Ru₉MoNb₂ [P4/mmm, No. 123] (P = 6 GPa) was studied in WC, where its density of states within about 0.4 eV of the Fermi energy equals 1.012 states/eV per atom.
Within MACE-MPA-0+D3(BJ) (machine-learned potential), PbGePAs [R3m] is found to have a ΔEf of 0.14 eV/atom.
NiPtW₂ [Pmmm, No. 47] (+0.5% (001) biaxial strain) was studied in PBE (remark: without LO-TO splitting), where its highest-frequency Γ mode without LO–TO splitting equals 216 1/cm.
When InP (zincblende, F-43m) is measured, the transverse speed of sound is 3.103 km/s (300 K, one of two shear modes) and the Debye temperature is 420 K (273 K, calorimetric). Within LDA, wurtzite InP [P63mc] is found to have a transverse acoustic velocity vT in polycrystalline form of 2.627 km/s and an elastic Debye temperature θD of 300.2 K.
Cd₄TeS₃ [P-43m, No. 215] (uniaxial strain ∥ [111]: +1.6%) was studied in PET-MAD-S 1.6+D3(BJ) (machine-learned potential), where its E_strain equals 1.277 meV/atom and its uniaxial stress σ (positive in tension) equals 0.938 GPa.
Hg₁₃Fe [C2/m, No. 12] was studied in r2SCAN (remark: doubtful: it includes the strain energy of another functional's geometry), where its ΔEf equals 0.11 eV/atom.
Within PBEsol, MnCdO₂ [R-3m, No. 166] (+1.2% (0001) biaxial strain) (remark: doubtful) is found to have a density of states within about 0.2 eV of the Fermi energy of 0.154 states/eV per atom and a spin polarization near the Fermi level of 84.94 %.
Within optB88-vdW, hcp Au [P6₃/mmc, No. 194] (-0.5% (11-20) biaxial strain) is found to have an E_strain of -0.086 meV/atom and an avg. in-plane stress (+ = tension) of -0.260 GPa.
A sheet of Bi2Te3 (+1% uniaxial strain along a shortest lattice vector) was studied in RPBE+D3, where its EA equals 4.28 eV.
Within PBE+U, Mn₃CsAs₅O₁₉ [Cm, No. 8] is found to have a ΔEf of -1.69 eV/atom.
GaNaK₂As₂ [Ibam, No. 72] (-1% (001) biaxial strain) was studied in SCAN, where its CBM effective mass equals 0.15 mₑ.
TiWO₄ [Cmmm, No. 65] was studied in PBE, where its a equals 6.681 Å, its cell length b equals 6.919 Å, its cell parameter along the c axis equals 2.873 Å, its volumetric mass density equals 7.395 g/cm3 and its mean distance to the closest neighbouring atom equals 1.990 Å.
In experiments on ZnCu (Pm-3m), the band gap is 0 eV (metallic, no gap). Within r2SCAN, ZnCu [P4mm] is found to have a calculated energy gap of 0.00 eV.
Zn5Se2Te3 [R3m] was studied in r2SCAN, where its CBM effective mass equals 0.13 mₑ.
BaPtZnGa [R3m] was studied in PBEsol, where its cell volume per atom equals 24.0 Å^3/atom.
When TaSe2 (P63mc) is measured, a = 3.434 Å (4Hc). When TaSe2 (α) is measured, the density is 8.6 g/cm³. Within r2SCAN+D3(BJ), 4Hc-TaSe₂ [P6₃mc, No. 186] is found to have a volumetric mass density of 8.502 g/cm3, a mean distance to the closest neighbouring atom of 2.593 Å, an a of 3.450 Å, a cell parameter along the c axis of 25.68 Å and a closest interatomic contact involving tantalum of 2.591 Å.
Within PBE, Pb₂Ni₄K [I4/mcm, No. 140] is found to have a magnetic moment per atom of 0.00 Bohr magnetons per atom.
InAlSc₄N₆ [Pm, No. 6] was studied in r2SCAN, where its calculated energy gap equals 1.29 eV.
CrHfBa₂O₆ [P4/mmm, No. 123] was studied in PBE, where its ΔEf equals -2.81 eV/atom.
Within PBE+D3(BJ), LuScO2I2 [P4mm] (on the lattice of LuScO2Br2) is found to have a mean distance to the closest neighbouring atom of 2.446 Å and a mean first-shell distance at the I site of 3.417 Å.
Within HSE06@PBE, As₂SiTeO₈ [Pm, No. 6] is found to have a calculated energy gap of 2.74 eV.
In the lab, H2NiO2 (P-3m1) at ambient pressure shows a volume of 7.80 Å³/atom (293 K, diffraction). Within r2SCAN+rVV10, H₂NiO₂ [P-3m1, No. 164] (P = 0.5 GPa) is found to have a cell volume per atom of 7.4 Å^3/atom.
GaInPAs [Cm, No. 8] was studied in PBE0, where its calculated energy gap equals 1.67 eV.
When MoC (P-6m2) is measured, the formation enthalpy is -8.4 kJ/mol, or -0.0435 eV/atom (simple hexagonal, 298 K). Within PBEsol, γ-MoC [P-6m2, No. 187] is found to have a ΔEf of -0.22 eV/atom.